DFT results

MnTiO3 [R3c], at 2.5 GPa by PBEsol (remark: doubtful) → hole mass (harmonic mean over directions) 3.680 m_e
WMo [#65], (001) plane strained biaxially by -2% by LDA → energy relative to the unstrained cell 19.97 meV/atom, mean in-plane stress, positive in tension -11.27 GPa
NiCuAl4 [P4/mmm] by PBE (remark: doubtful: it includes the strain energy of another functional's geometry) → formation energy -0.22 eV/atom
BN [#42] by HSE03 → computed smallest direct gap 5.631 eV [measured: BN (hexagonal (layered), P63/mmc): smallest direct gap = 6.42 eV (film, 300 K, photocurrent excitation spectroscopy)]